Calculated properties

At the DFT-PBEsol level, SrZrBi₂(112̄0) surface [R3̄m, No. 166] (4.3-Å-thick slab) shows a calculated band gap of 0.71 eV.
According to hybrid DFT (HSE06), a sheet of rhombohedral CrCl3 [R-3] (2 layers) has a calculated band gap of 3.71 eV. Measurements on CrCl3 (2D monolayer of edge-sharing CrCl6 octahedra, R-3) find a band gap of 2.68 eV (monolayer, film, 4.3 K, scanning tunnelling spectroscopy).
At the vdW-DF-C09 level, C54-titanium disilicide(110) surface (8.2-Å-thick slab) shows a calculated band gap of 0.00 eV. Experimentally, bulk TiSi2 (face-centred orthorhombic, Fddd) has a band gap of 0 eV (a metal, no gap).
According to DFT-PBEsol, Heusler MnCo₂Sb has a calculated band gap of 0.00 eV.
At the hybrid DFT (HSE06) level, Sc₃GaN₄(100) surface [I4/mmm, No. 139] (9.0-Å-thick slab) shows a calculated band gap of 2.06 eV.
At the AM05 level, MgZnSiO4 [Imma] shows a calculated band gap of 3.13 eV.
According to TPSS, Cu3Au-type PtNi₃ has a calculated band gap of 0.00 eV.
According to PBE+D3(BJ), BeAlB(110) surface [F4̄3m, No. 216] (3.5-Å-thick slab) has a calculated band gap of 0.00 eV.
According to PBE+D4, an atomically thin sheet of Sb₂Se₂Te [R3̄m, No. 166] (layer count 3) has a calculated band gap of 0.34 eV.
According to DFT (LDA), a sheet of W2Se3Te [Pmn21] (2 layers) has a calculated band gap of 1.03 eV.
At the DFT (r2SCAN) level, MoRu3 [P63/mmc] shows a calculated band gap of 0.00 eV.
At the PW91 level, a sheet of MoSeS [P-3m1] (2 layers) shows a calculated band gap of 1.18 eV. When MoSeS (P3m1) is measured, the optical gap is 1.78 eV (film, 1 layer, 0 K, photoluminescence of the neutral exciton).
According to DFT-PBE, Pb₂SnS₂Se(112̄0) surface [P3m1, No. 156] (6.4-Å-thick slab) has a calculated band gap of 0.56 eV.
According to HSE06@PBE, Mg₃ZnSi₂O₈ [P3̄m1, No. 164] has a calculated band gap of 6.00 eV.
At the PBE0@PBE level, the (001) surface of rutile SnO2 [P42/mnm] (4.8 Å film) shows a calculated band gap of 2.74 eV. In experiments on bulk SnO2 (P42/mnm), the band gap is 3.6 eV (bulk).
At the PBE0@PBE level, HfZrGeSiO8 [Pm] shows a calculated band gap of 5.16 eV.
At the HSEsol level, the (11-20) surface of Pb5SeTe4 [R-3m] (9.0 Å film) shows a calculated band gap of 1.29 eV.
At the DFT-PBE level, Sc₄InAl₂N₇ [Cm, No. 8] shows a calculated band gap of 0.96 eV.
According to DFT-PBEsol, RuPdGe₂(100) surface [P2₁, No. 4] (14.5-Å-thick slab) has a calculated band gap of 0.00 eV.
At the DFT-PBE level, Ca₂Zn₂S₃Se(112̄0) surface [P3m1, No. 156] (4.2-Å-thick slab) shows a calculated band gap of 2.67 eV.
According to DFT (r2SCAN), eta-Hf₃N₂ [R3̄m, No. 166] has a calculated band gap of 0.00 eV.
According to r2SCAN+D3(BJ), an atomically thin sheet of Sn₄Se₅S₃ [Cm, No. 8] (1 layer thick) has a calculated band gap of 1.17 eV.
According to PW91, BAlPSb [R3m, No. 160] has a calculated band gap of 0.73 eV.
At the DFT-PBE level, a (110) surface slab of strontium fluoride (roughly 8 Å in thickness, outermost Sr sites occupied by Ca) shows a calculated band gap of 5.62 eV.